First-principles data

[PET-OMat-S (machine-learned potential)] CuPt-type InGaAs₂, +2.4% biaxial strain in the (0001) plane, other dimensions held (remark: without LO-TO splitting): highest Γ-point phonon frequency = 222 1/cm
[r2SCAN] orthorhombic HfZrN (Cmmm, No. 65), +2% uniaxial strain along [010], other dimensions held (remark: without LO-TO splitting): highest Γ-point phonon frequency = 538 1/cm
[PBEsol] hexagonal iron palladium (P6₃/mmc, No. 194) (remark: without LO-TO splitting): highest Γ-point phonon frequency = 245 1/cm
[r2SCAN] trigonal magnesium orthosilicate (P-3m1, No. 164) (remark: without LO-TO splitting): highest Γ-point phonon frequency = 983 1/cm [experiment: Mg2SiO4 (spinel, Fd-3m): highest zone-centre phonon = 837 cm⁻¹ (powder, micro-Raman)]
[MACE-MPA-0 (machine-learned potential)] orthorhombic NbW₂MoC₄ (Cmm2, No. 35) (remark: without LO-TO splitting): highest Γ-point phonon frequency = 602 1/cm
[r2SCAN] cubic ZrIn₃N₄ (Pm-3m, No. 221) (remark: without LO-TO splitting): highest Γ-point phonon frequency = 473 1/cm
[MACE-MPA-0 (machine-learned potential)] orthorhombic titanium orthosilicate (Ima2, No. 46) (remark: without LO-TO splitting): highest Γ-point phonon frequency = 1072 1/cm
[PET-OMat-S (machine-learned potential)] gallium(II) sulfide, 2D sheet, +1.2% biaxial strain in its plane (remark: without LO-TO splitting): highest Γ-point phonon frequency = 337 1/cm
[WC] GaAl2As3 (P3m1), +2.4% biaxial strain in the (0001) plane (remark: without LO-TO splitting): highest Γ-point phonon frequency = 363 1/cm
[GFN1-xTB (tight binding)] 2H-WSSe (P6₃mc, No. 186), +4.5% shear strain between [1-100] and [11-20] (remark: without LO-TO splitting): highest Γ-point phonon frequency = 420 1/cm [experiment: WSSe (Janus 2H-type monolayer, P3m1): highest zone-centre phonon = 420 cm⁻¹ (monolayer, 298 K, Raman)]
[PET-MAD-S 1.6+D3(BJ) (machine-learned potential)] trigonal Hg₂STe (P3m1, No. 156), on the lattice of Cd2STe (remark: without LO-TO splitting): highest Γ-point phonon frequency = 251 1/cm
[PET-OMAD-S (machine-learned potential)] BaAlGe (P-6m2), +2.25% biaxial strain in the (0001) plane, other dimensions held (remark: without LO-TO splitting): highest Γ-point phonon frequency = 304 1/cm
[PET-OMAD-S (machine-learned potential)] rhombohedral WTiCSi (R3m, No. 160) (remark: without LO-TO splitting): highest Γ-point phonon frequency = 706 1/cm
[r2SCAN] orthorhombic Ga₄PAs₂Sb (Pmm2, No. 25) (remark: without LO-TO splitting): highest Γ-point phonon frequency = 354 1/cm
[LDA] trigonal GeGa₄Te₇ (P-3m1, No. 164) (remark: without LO-TO splitting): highest Γ-point phonon frequency = 178 1/cm
[PBEsol] macedonite (lead titanate), +1.6% biaxial strain in the (001) plane (remark: without LO-TO splitting): highest Γ-point phonon frequency = 615 1/cm [experiment: unstrained PbTiO3 (tetragonal perovskite, P4mm): highest zone-centre phonon = 626.8 cm⁻¹ (ceramic, 300 K, unpolarised Raman)]
[GFN1-xTB (tight binding)] hexagonal NbMoS₄ (P-6m2, No. 187) (remark: without LO-TO splitting): highest Γ-point phonon frequency = 398 1/cm
[PBEsol] trigonal Al₃NPAs (P3m1, No. 156) (remark: without LO-TO splitting): highest Γ-point phonon frequency = 662 1/cm
[Stillinger-Weber (force field)] trigonal Cd₂SeTe (P3m1, No. 156), -1.5% biaxial strain in the (11-20) plane, other dimensions held (remark: without LO-TO splitting): highest Γ-point phonon frequency = 248 1/cm
[PET-MAD-S 1.6 (machine-learned potential)] monoclinic Hg₄SSe₃ (Cm, No. 8) (remark: without LO-TO splitting): highest Γ-point phonon frequency = 234 1/cm
[PBE] FeSi-type osmium monosilicide (remark: without LO-TO splitting): highest Γ-point phonon frequency = 478 1/cm
[PBEsol] hexagonal mercury telluride (P6₃mc, No. 186) (remark: without LO-TO splitting): highest Γ-point phonon frequency = 136 1/cm [experiment: HgTe (zinc blende, F-43m): highest zone-centre phonon = 116 cm⁻¹ (film, 1.5 K, resonant Raman scattering)]
[SevenNet-0 (machine-learned potential)] tetragonal Zn₃S₂Te (I-4m2, No. 119), -1.5% biaxial strain in the (001) plane (remark: without LO-TO splitting): highest Γ-point phonon frequency = 277 1/cm
[SevenNet-l3i5 (machine-learned potential)] cubic Cu₂AgSn (Fm-3m, No. 225) (remark: without LO-TO splitting): highest Γ-point phonon frequency = 143 1/cm